With DFT (r2SCAN), we obtain for intermetallic MnPd5Sn3 (P63/mcm) a volume of 17.0 A^3/atom.
Calculations on Rb2TlYCl6 (rubidium thallium yttrium chloride) (P21/c) with r²SCAN+rVV10 yield a volume of 32.3 A^3/atom.
Calculations on CaRu2Ge2 (calcium ruthenium germanide) (Fddd) with DFT (r2SCAN) yield a volume of 19.5 A^3/atom.
With DFT (r2SCAN), we obtain for Mn2Pt8P (manganese platinum phosphide) (P4/mmm) a volume of 15.1 A^3/atom.
With r²SCAN+rVV10, we obtain for NiSe5 (nickel selenide) (Cmmm) a volume of 21.3 A^3/atom.
With DFT (r2SCAN), we obtain for intermetallic PtAu2Zn8 (C2/m) a volume of 15.5 A^3/atom.
With DFT (r2SCAN), we obtain for EuKO6Se2 (C2/c) a volume of 16.3 A^3/atom.
With r²SCAN+rVV10, we obtain for K3Sm2AcTe6 (potassium samarium actinium telluride) (C2/m) a volume of 37.6 A^3/atom.
Calculations on Ca2Ni2Ge2N (C2/m) with DFT (r2SCAN) yield a volume of 16.4 A^3/atom.
With DFT (r2SCAN), we obtain for C15 ZrFe2 (Fd-3m) a volume of 14.9 A^3/atom. Measurements on it find a volume of 14.83 Å³/atom (diffraction).
Calculations on Ca2MgWO6 (calcium magnesium tungsten oxide) (I4/m) with DFT (r2SCAN) yield a volume of 11.6 A^3/atom. Experimentally, Ca2MgWO6 (P21/c) has a volume of 11.60 Å³/atom (293 K, diffraction).
With DFT (r2SCAN), we obtain for Ca2Pd12As7 (calcium palladium arsenide) (P-3) a volume of 17.0 A^3/atom.
Calculations on Na2AgNpSe4 (P2/m) with DFT (r2SCAN) yield a volume of 24.6 A^3/atom.
Calculations on Rh6Ga5Ge (rhodium gallium germanide) (Cmmm) with DFT (r2SCAN) yield a volume of 13.7 A^3/atom.
With DFT (r2SCAN), we obtain for CuAlSnSe4 (Imma) a volume of 22.3 A^3/atom.
With DFT (r2SCAN), we obtain for intermetallic Ni2ZnAl (Fm-3m) a volume of 11.7 A^3/atom.
Calculations on Cl2CsF2K (I4mm) with DFT (r2SCAN) yield a volume of 25.8 A^3/atom.
Calculations on intermetallic Mg2MoNi9 (R3m) with DFT (r2SCAN) yield a volume of 11.6 A^3/atom.
With DFT (r2SCAN), we obtain for Pt6AgB3 (platinum silver boride) (Cm) a volume of 13.9 A^3/atom.
Calculations on intermetallic NdAu2Al2 (P4/nmm) with DFT (r2SCAN) yield a volume of 20.2 A^3/atom.
With DFT (r2SCAN), we obtain for ScTiTaO6 (scandium titanium tantalum oxide) (P42nm) a volume of 11.3 A^3/atom.
Calculations on intermetallic BaPd2Zn5 (Immm) with DFT (r2SCAN) yield a volume of 19.4 A^3/atom.
With DFT (r2SCAN), we obtain for Cs2PbTa2O7 (cesium lead tantalum oxide) (Imm2) a volume of 16.5 A^3/atom.
With DFT (r2SCAN), we obtain for intermetallic Y3RhPt8 (R3m) a volume of 18.1 A^3/atom.